Crystal & Space group & System & lab value & Method & Remark & Result \\
\hline
Ti2PtZn & No. 123 & - & - & MACE-MPA-0 (machine-learned potential) & - & lowest zone-center optical phonon frequency (negative if imaginary) 100.0 cm⁻¹ \\
PbSrSn2O6 & No. 123 & - & - & SevenNet-0 (machine-learned potential) & - & atomic volume 14.0 Å3/atom \\
Ti4Ir7Co & No. 12 & - & - & RPBE & doubtful: it includes the strain energy of another functional's geometry & ΔE_f -0.38 eV/atom \\
PbCd2S2Se & No. 156 & - & - & GGA-PBEsol & - & atomic volume 28.4 Å3/atom \\
FeCoO2 & P4/mmm & +1.5% biaxial strain in the (001) plane & - & LAK & not the ground state & DOS within ~0.2 eV of E_F 0.803 states/eV per atom; Fermi velocity averaged over the Fermi surface 1.241 10⁵ m/s; degree of spin polarisation around E_F -100 %; max. atomic spin moment m_s 3.847 Bohr magnetons \\
ordered Ga1.5Al0.5O3 & No. 8 & - & - & SevenNet-0 (machine-learned potential) & - & ΔE_f -2.17 eV/atom \\
ordered Na0.5Li0.5NbO3 & No. 146 & -2.4% uniaxial deformation along [0001] & - & r²SCAN & - & hole eff. mass (directional harmonic avg.) 2.821 m₀ \\
ordered Hf0.25Zr0.5Ti0.25N & No. 25 & -1.5% uniaxial deformation along [100] & - & GGA-PBE & - & DOS within ~0.2 eV of E_F 0.371 states/eV per atom; strain energy per atom 2.798 meV per atom; uniaxial stress (+ tensile, − compressive) -5.232 GPa \\
cubic K2SiF6 & - & biaxial ε_∥ = +3%, (001) plane & - & r²SCAN & - & static dielectric constant ε_0 5.5 \\
SnGeSi2O8 & P3 & +2.4% biaxial strain in the (0001) plane, other dimensions held & - & HSE06@PBE & - & theoretical E_gap 5.30 eV \\
Ni2AgSn & Fm-3m & +3% uniaxial strain along [111], other dimensions held & - & LDA & - & DOS within ~0.2 eV of E_F 0.560 states/eV per atom; Fermi velocity averaged over the Fermi surface 6.156 10⁵ m/s; strain energy per atom 9.788 meV per atom; uniaxial stress (+ tensile, − compressive) 7.053 GPa \\
Pb2Si & Imm2 & -1.5% uniaxial strain along [100] & - & r²SCAN & - & lattice parameter along the a axis 4.434 Å; lattice parameter b 13.70 Å; unit cell dimension c 6.601 Å; ρ 7.331 g/cm3; mean nearest-neighbor separation 2.741 Å; smallest first-neighbour distance of lead 2.688 Å \\
CsBiO2 & No. 166 & - & - & PBE+D3(BJ) & - & stiffness matrix element C13 39.48 GPa; stiffness matrix element C33 114.9 GPa; stiffness matrix element C44 29.57 GPa; ν (Hill average) 0.277; longitudinal sound velocity v_l (polycrystalline) 3.935 km s⁻¹; polycrystalline shear wave velocity 2.185 km s⁻¹ \\
TiNiSi2 & No. 31 & - & - & AM05 & - & atomic volume 12.6 Å3/atom \\
Hf3Al3C5 & No. 194 & - & - & GGA-PBE & doubtful: it includes the strain energy of another functional's geometry & ΔE_f -0.64 eV/atom \\
Sn3N4 & No. 159 & - & - & MACE-MPA-0 (machine-learned potential) & - & lowest zone-center optical phonon frequency (negative if imaginary) 63.49 cm⁻¹ \\
Zr2O3S & No. 25 & biaxial ε_∥ = +2%, (001) plane & - & HSE06@PBE & - & theoretical direct gap E_g,dir 3.233 eV \\
Ti2NiAl3 & No. 25 & - & - & GGA-PBEsol & - & DOS within ~0.4 eV of E_F 0.761 states/eV per atom \\
ordered In0.75Ga0.25Se & - & 2D sheet & - & HSE06@PBE & - & theoretical direct gap E_g,dir 2.130 eV \\
AgSn & No. 166 & - & - & r²SCAN & - & atomic volume 21.9 Å3/atom \\
Pd6GeSi2 & P-6 & +1% uniaxial strain along [0001] & - & PBE+SOC & doubtful: the k-mesh, or the interpolation on it, may be too coarse & DOS within ~0.2 eV of E_F 0.217 states/eV per atom \\
Be2NiAgAl2 & No. 6 & P = 12 GPa & - & GGA-PBE & - & atomic volume 12.1 Å3/atom \\
normal spinel MgGa2O4 & - & biaxial ε_∥ = -2%, (001) plane & unstrained MgGa2O4 (spinel, Fd-3m): refractive index 1.869 (single crystal, at 800 nm, ellipsometry) & GGA-PBEsol & - & lowest zone-center optical phonon frequency (negative if imaginary) 127.2 cm⁻¹; average high-frequency dielectric constant 3.655; zero-frequency electronic refractive index (directional average) 1.912; birefringence (n_e − n_o) 0.008 \\
Dy2MnSbO7 & No. 74 & - & - & PBE+U & - & atomic volume 12.5 Å3/atom \\
Ga2SeS & R3m & +3.38% shear strain between [1-100] and [0001] & - & PBE+D3(BJ) & - & theoretical direct gap E_g,dir 1.133 eV \\
wurtzite SiGe & P63mc & - & - & PET-OMAD-S (machine-learned potential) & - & lowest zone-center optical phonon frequency (negative if imaginary) 67.81 cm⁻¹ \\
cubic SrF2 & No. 225 & biaxial ε_∥ = +1.2%, (110) plane & - & GW (G₀W₀@PBE) & - & theoretical direct gap E_g,dir 10.26 eV \\
half-Heusler LiMgP & F-43m & +1% uniaxial strain along [110], other dimensions held & unstrained LiMgP (F-43m): band gap 2.43 eV (optical) & GW (G₀W₀@PBE) & - & theoretical E_gap 2.31 eV \\
cubic WO3 & - & biaxial ε_∥ = -1%, (001) plane & - & r²SCAN & - & strain energy per atom 6.698 meV per atom; avg. in-plane stress (+ = tension) -7.497 GPa \\
Mo2SSe2Te & P3m1 & +0.5% biaxial strain in the (0001) plane & - & rev-vdW-DF2 & - & atomic volume 21.0 Å3/atom \\
rutile TiO2 & No. 136 & - & smallest direct gap 3.2 eV (rutile) & GFN1-xTB (tight binding) & - & theoretical direct gap E_g,dir 1.492 eV \\
Na4Mg2SeS3 & Fmm2 & +1.5% uniaxial strain along [010] & - & WC & - & theoretical E_gap 2.56 eV \\